Simulation summary

CuSn₂Sb₃ in No. 9, at 4 GPa
functional: r2SCAN meta-GGA
V/N: 29.6 A^3/atom

A15 Nb
functional: DFT (PBEsol)
V/N: 17.9 A^3/atom
lab value: Nb (Im-3m): volume = 18.56 Å³/atom (diffraction)

Ag₂Sn₃PbAs₆ in No. 1
functional: DFT (PBEsol)
V/N: 27.8 A^3/atom

Pb₇Se₃Te₄ in No. 166, R-3m order with 29% unlike pairs
functional: DFT (PBEsol)
V/N: 31.2 A^3/atom

SmTi2AlN in P4/mmm, at 4.5 GPa
functional: SevenNet-0 (machine-learned potential)
V/N: 16.7 A^3/atom

NbNi₂Al₈ in No. 71, +3% biaxial strain in the (100) plane
functional: PET-OMAD-S (machine-learned potential)
V/N: 15.2 A^3/atom

FeSnNi₆ in No. 123
functional: MACE-MPA-0 (machine-learned potential)
V/N: 12.0 A^3/atom

Ta₂NbB₆ in No. 166
functional: rev-vdW-DF2
V/N: 9.2 A^3/atom

TiV₂CrC₄ in No. 160
functional: GFN1-xTB (tight binding)
V/N: 8.5 A^3/atom

La₄Ga₃Sn in No. 25
functional: PET-OMat-S (machine-learned potential)
V/N: 29.3 A^3/atom

Y₂ScGaN₄ in No. 47
functional: PET-MAD-S 1.6 (machine-learned potential)
V/N: 12.8 A^3/atom

SrCaO₂ in No. 164
functional: DFT (PBEsol)
V/N: 15.0 A^3/atom

CdPb₄Se₅ in No. 139
functional: HSE12s
V/N: 28.3 A^3/atom

H4NiO2Br2 in C2/m
functional: LDA+U
V/N: 12.1 A^3/atom

Sn₆CuTe₂ in No. 189
functional: r2SCAN meta-GGA
V/N: 27.5 A^3/atom

Y₂ZrN₃ in No. 164
functional: MACE-MPA-0 (machine-learned potential)
V/N: 13.8 A^3/atom